GGA-PBE gives ZrTaC₂ (zirconium tantalum carbide) (Pmm2) (-1% biaxial strain parallel to (010)) a volume per atom of 12.4 Å3/atom. rigid-ion Morse (force field) gives ZrO₂ (zirconium oxide) (Pca2₁) (uniaxially strained by +3% along [010]) a volume per atom of 11.6 Å3/atom. Experimentally, unstrained ZrO2 (Pca21) has a volume of 11.28 Å³/atom (diffraction). GGA-PBE predicts that B₄C₃ (R3̄m) has a volume per atom of 6.3 Å3/atom. GGA-PBE gives Tl₃ClBr₂ (P6̄m2) (+2.4% biaxial strain parallel to (0001)) a volume per atom of 38.3 Å3/atom. GGA-PBE predicts that Pd₂SrPAs (P4mm) has a volume per atom of 19.6 Å3/atom. DFT-LDA gives K₂RbBiBr₆ (potassium rubidium bismuth bromide) (Fm3̄m) a volume per atom of 40.2 Å3/atom. MACE-MPA-0 (machine-learned potential) predicts that AlBN₂ (P3m1) has a volume per atom of 8.3 Å3/atom. GGA-PBEsol predicts that Sc₂AlN₃ (scandium aluminum nitride) (P3̄m1) has a volume per atom of 12.2 Å3/atom. EAM (force field) predicts that intermetallic PtCu₄Al₂ (R3m) (uniaxially strained by +1.6% along [0001]) has a volume per atom of 13.5 Å3/atom. SevenNet-l3i5 (machine-learned potential) gives ordered Si₀.₁Ge₀.₉ (Imm2) (-1% biaxial strain parallel to (100)) a volume per atom of 23.1 Å3/atom. GGA-PBEsol gives Ga₂AlN₃ (gallium aluminum nitride) (P3m1) (uniaxially strained by -2% along [112̄0]) a volume per atom of 10.9 Å3/atom. MACE-MPA-0 (machine-learned potential) gives intermetallic FeNi₂ (Cmmm) a volume per atom of 11.3 Å3/atom.